DFT results

When TiPt (Pm-3m) is measured, the volume is 16.26 Å³/atom (diffraction). Within DFT (PBEsol), orthorhombic intermetallic TiPt (Pnma, #62) is found to have a volume of 15.2 Å^3/atom. Within r2SCAN meta-GGA, orthorhombic intermetallic RuCu3Ni5 (Imm2, #44) is found to have a volume of 11.3 Å^3/atom. CsLaSTe (R3m) was studied in PET-MAD-S 1.6 (machine-learned potential), where its volume equals 37.4 Å^3/atom. Within r²SCAN+rVV10, tetragonal MnSr2TeO6 (I4/m, #87) (remark: not the ground state) is found to have a volume of 12.8 Å^3/atom. monoclinic Sr5N2Se2 (C2/m, #12) was studied in DFT-LDA, where its volume equals 24.8 Å^3/atom. Within vdW-DF3-opt2, tetragonal Ba2NiH4 (barium nickel hydride) (I4/mmm, #139) is found to have a volume of 16.7 Å^3/atom. tetragonal intermetallic Sc2MoMn (P4mm, #99) was studied in r2SCAN meta-GGA, where its volume equals 18.0 Å^3/atom. Within PET-OMat-S (machine-learned potential), HfNi2Si2 (I4/mmm) is found to have a volume of 13.5 Å^3/atom. KTlSe2 (I4/mcm) was studied in r²SCAN+D3(BJ)-ATM, where its volume equals 28.8 Å^3/atom. Within DFT (PBEsol), tetragonal HfV2WN2 (hafnium vanadium tungsten nitride) (P4mm, #99) is found to have a volume of 11.5 Å^3/atom. Nb2Au12ZnNi (I4/mmm) was studied in DFT (PBEsol), where its volume equals 16.5 Å^3/atom. Experimentally, Mo (Im-3m) has a volume of 15.59 Å³/atom (diffraction). Within MEAM (force field), A15 molybdenum is found to have a volume of 15.8 Å^3/atom.